Task: estimate the r2SCAN result for Ba3Ti3O6(BO3)2 (space group P-62m, hexagonal).
Answer: volume 12.8 Å³/atom
Measurements on it find a volume of 13.03 Å³/atom (diffraction).

Task: estimate the r2SCAN result for NaNbTeS (space group P21/m).
Answer: volume 22.0 Å³/atom

Q: What does r2SCAN give for yttrium copper selenide (YCuSe2) (space group P3m1, trigonal)?
A: The volume is 23.1 Å³/atom.

Task: estimate the r2SCAN result for lithium strontium tin germanide (LiSrSnGe) (space group Cmcm, orthorhombic).
Answer: volume 24.2 Å³/atom

Task: estimate the r2SCAN result for praseodymium lead nitride (Pr2PbN) (space group P6_3/mmc, hexagonal).
Answer: volume 24.8 Å³/atom

Task: estimate the HSE06 result for intermetallic KBaBi (space group P6_3/mmc, hexagonal).
Answer: volume 41.0 Å³/atom

Q: What does HSE06 give for lithium molybdenum nitride (Li6MoN4) (space group P4_2/nmc, tetragonal)?
A: The volume is 9.7 Å³/atom.

Q: What does HSE06 give for ZnBe2Se3 (space group Imm2)?
A: The volume is 18.9 Å³/atom.

Q: What does r2SCAN give for intermetallic Li3MgSn4 (space group Im-3m, cubic)?
A: The volume is 21.3 Å³/atom.

Q: What does r²SCAN+rVV10 give for NaCa2As3 (space group Cmcm)?
A: The volume is 25.6 Å³/atom.

Q: What does r²SCAN+rVV10 give for intermetallic Li5Hg3 (space group R-3m, rhombohedral)?
A: The volume is 17.0 Å³/atom.

Q: What does r2SCAN give for CuAlSi2As4 (space group Pc, monoclinic)?
A: The volume is 21.1 Å³/atom.

Task: estimate the r²SCAN+rVV10 result for YRh3Si2 (space group Cccm).
Answer: volume 15.6 Å³/atom

Task: estimate the HSE06 result for SbAsO4 (space group P2_1/m, monoclinic).
Answer: volume 16.3 Å³/atom
Experimentally, it has a volume of 14.65 Å³/atom (diffraction).

Q: What does r²SCAN+D4 give for silver iodide (AgI) (space group P6_3/mmc, hexagonal)?
A: The volume is 31.5 Å³/atom.
Measurements on AgI (P6mm) find a volume of 34.45 Å³/atom (diffraction).

Task: estimate the PBEsol result for potassium barium titanium nitride (K2BaTi2N4) (space group I4_1/acd, tetragonal).
Answer: volume 17.2 Å³/atom

Q: What does r²SCAN+rVV10 give for α-AuSe (space group C2/m)?
A: The volume is 23.5 Å³/atom.
Measurements on AuSe (C2/m) find a volume of 23.11 Å³/atom (diffraction).

Task: estimate the r2SCAN result for sodium oxide (Na2O2) (space group P-62m, hexagonal).
Answer: volume 12.1 Å³/atom
In the lab, it shows a volume of 12.40 Å³/atom (diffraction).

Q: What does PBE give for lanthanum iridium boride (LaIrB) (space group I4_1md, tetragonal)?
A: The volume is 18.2 Å³/atom.

Q: What does r²SCAN+D4 give for ZrPO3N (space group Ima2, orthorhombic)?
A: The volume is 10.8 Å³/atom.

Task: estimate the r2SCAN result for magnesium hafnium nitride (MgHfN2) (space group I4_1/amd, tetragonal).
Answer: volume 11.2 Å³/atom

Q: What does PBE give for lanthanum cobalt iridium silicide (LaCoIr2Si2) (space group Cmmm, orthorhombic)?
A: The volume is 16.1 Å³/atom.

Q: What does r²SCAN+rVV10 give for BaIn2Br4 (space group Pmmn)?
A: The volume is 34.3 Å³/atom.

Task: estimate the PBEsol result for zirconium nickel silicide (ZrNi2Si2) (space group I4/mmm, tetragonal).
Answer: volume 13.4 Å³/atom
Measurements on it find a volume of 13.61 Å³/atom (diffraction).

Q: What does optB86b-vdW give for (NO2)PF6 (space group R-3)?
A: The volume is 12.2 Å³/atom.

Task: estimate the optB86b-vdW result for rutile-type TaO2.
Answer: volume 11.8 Å³/atom
When TaO2 (I41/a) is measured, the volume is 11.31 Å³/atom (diffraction).

Task: estimate the r2SCAN result for CeZr2O6 (space group Pca21).
Answer: volume 12.2 Å³/atom

Task: estimate the PBEsol result for Th2PPo (space group R-3m, rhombohedral).
Answer: volume 28.3 Å³/atom

Q: What does rev-vdW-DF2 give for Zr2NCl2 (space group R-3m, rhombohedral)?
A: The volume is 17.9 Å³/atom.

Task: estimate the r2SCAN result for Li2Nb3Si4 (space group Amm2).
Answer: volume 14.4 Å³/atom

Task: estimate the r²SCAN+rVV10 result for MgAgAs (space group F-43m).
Answer: volume 20.4 Å³/atom
Experiment gives MgAgAs (F-43m) a volume of 20.25 Å³/atom (diffraction).

Task: estimate the r2SCAN result for neodymium tungsten oxide (Nd2WO6) (space group P2_12_12_1, orthorhombic).
Answer: volume 14.2 Å³/atom
In the lab, Nd2WO6 (C2/c) shows a volume of 13.86 Å³/atom (diffraction).